Calculated properties

SevenNet-l3i5+D3(BJ) (machine-learned potential) run on Bi2Sb4SeTe8 in #8, biaxial ε_∥ = +1.5%, (100) plane finished: strain energy = 1.719 meV atom⁻¹, mean biaxial stress (tension positive) = 0.566 GPa
TPSS run on TaTiN2 in #123, biaxial ε_∥ = +3%, (001) plane finished: density of states within about 0.2 eV of the Fermi energy = 0.461 states/eV per atom
PET-OMAD-S (machine-learned potential) run on Y3CuS3TeSe in #174 finished: formation energy per atom = -1.2 eV per atom
r²SCAN run on B2 AlIr in #221 finished: average Fermi velocity = 5.047 10⁵ m/s, unscreened plasma energy averaged over polarisation directions = 4.317 eV, orientation-averaged ρλ product = 24.48 10⁻¹⁶ Ω m²
GGA-PBE run on Ga2Cu9Au in #156, +1.6% biaxial (0001) strain at constant perpendicular cell length (remark: doubtful) finished: density of states within about 0.4 eV of the Fermi energy = 0.326 states/eV per atom, strain energy = 5.090 meV atom⁻¹
r²SCAN run on AuLi2Cl3 in #164 finished: calculated lowest direct band-gap energy E_dir = 2.299 eV
HSE06@PBE run on Al2SiO5 in #15 finished: calculated bandgap = 7.4 eV [experiment: Al2SiO5 (Pnma): band gap = 9.1 eV (single crystal, XPS valence edge plus core-level electron energy loss onset)]
vdW-DF-C09 run on NbFeO4 in #119 (remark: not the ground state) finished: formation energy per atom = -2.1 eV per atom
GGA-PBE run on ordered Cd0.5Zn0.5S0.5Se0.5 in #156, biaxial ε_∥ = -1%, (0001) plane finished: unit cell dimension a = 4.079 angstrom, c = 6.807 angstrom, volumetric mass density = 4.891 g/cc, mean NN distance = 2.435 angstrom, smallest first-neighbour distance of cadmium = 2.540 angstrom, longest Cd bond length in the first coordination shell = 2.671 angstrom
WC run on ZrNbTa2Si4 in Pmmm, at 3 GPa finished: density of states within about 0.2 eV of the Fermi energy = 0.455 states/eV per atom
PBE+D3(BJ) run on InAuSSe in #156 finished: cell volume per atom = 26 Å^3/atom
RPBE run on BeGeP2 in #122 finished: calculated lowest direct band-gap energy E_dir = 1.393 eV
PBE+D3(BJ) run on SbBN2 in #146 finished: volumetric mass density = 4.329 g/cc, mean NN distance = 1.609 angstrom, unit cell dimension a = 4.810 angstrom, c = 27.67 angstrom, ⟨d_NN⟩ (Sb site, 3-fold coordination) = 2.056 angstrom
GGA-PBE run on LiO4I in I41/a (remark: doubtful) finished: hole effective mass m_h* harmonically averaged over directions = 7.253 m_0
GGA-PBEsol run on A15 Mo3Al in Pm-3n, +1.2% biaxial strain in the (001) plane finished: cell volume per atom = 15 Å^3/atom
GFN1-xTB (tight binding) run on BN in #187, +1.5% [11-20] uniaxial strain finished: cell volume per atom = 9 Å^3/atom [experiment: unstrained BN (F-43m): volume = 5.91 Å³/atom (diffraction)]
PBE+D3(BJ) run on GaAl2N3 in I-4m2 finished: modulus of rigidity (Hill average) = 114.9 GPa, E_VRH = 287.1 GPa, second-order elastic constant C11 = 379.6 GPa, second-order elastic constant C12 = 47.14 GPa, second-order elastic constant C13 = 148.0 GPa
PBE+D3(BJ) run on ZnSe in #129 finished: cell volume per atom = 22 Å^3/atom [experiment: ZnSe (F-43m): volume = 22.76 Å³/atom (diffraction)]
LDA (VWN) run on BiI in #216 finished: D(E_F) = 1.150 states/eV per atom, average Fermi velocity = 3.560 10⁵ m/s
LDA run on AlLiS2 in #166 finished: m_e* = 0.50 m_0
GGA-PBEsol run on ordered Hf0.5Zr0.5O2 in #115, +1.6% biaxial (110) strain at constant perpendicular cell length finished: strain energy = 7.272 meV atom⁻¹, mean biaxial stress (tension positive) = 6.892 GPa
MACE-MPA-0 (machine-learned potential) run on SnBaO2Cl2 in #99 (remark: without LO-TO splitting) finished: top zone-centre optical mode = 480 cm^-1
GGA-PBEsol run on Hf2CN in #123, biaxial ε_∥ = -0.8%, (001) plane finished: density of states within about 0.2 eV of the Fermi energy = 0.215 states/eV per atom, average Fermi velocity = 9.088 10⁵ m/s, strain energy = 3.306 meV atom⁻¹, mean biaxial stress (tension positive) = -5.641 GPa
SevenNet-l3i5 (machine-learned potential) run on Pt2WTe6 in #12 finished: cell volume per atom = 27 Å^3/atom
WC run on Ga2S2Te in I4/mmm (remark: doubtful: it includes the strain energy of another functional's geometry) finished: formation energy per atom = -0.1 eV per atom
GGA-PBEsol run on ZrRb4Se4 in #215 finished: bulk modulus K = 16 GPa
GGA-PBEsol run on Pb4Pt in #68 finished: cell volume per atom = 27 Å^3/atom [experiment: Pb4Pt (P4/nbm): volume = 26.55 Å³/atom (diffraction)]
GGA-PBE run on ordered Ga0.2In0.8N in #160 finished: cell volume per atom = 15 Å^3/atom
GGA-PBE run on Cu3Ni in #166 finished: density of states within about 0.2 eV of the Fermi energy = 0.535 states/eV per atom, average Fermi velocity = 5.299 10⁵ m/s
GGA-PBEsol run on ordered ScIn0.5Al0.5O3 in #146 finished: unit cell dimension a = 5.236 angstrom, c = 13.98 angstrom, volumetric mass density = 4.918 g/cc, mean NN distance = 1.979 angstrom
GGA-PBE run on Li2MnV3O8 in R3m, at 8 GPa finished: cell volume per atom = 10 Å^3/atom
GGA-PBEsol run on Cu4Ni in #166 finished: lowest Γ-point phonon frequency excluding acoustic modes (imaginary reported as negative) = 75.85 cm^-1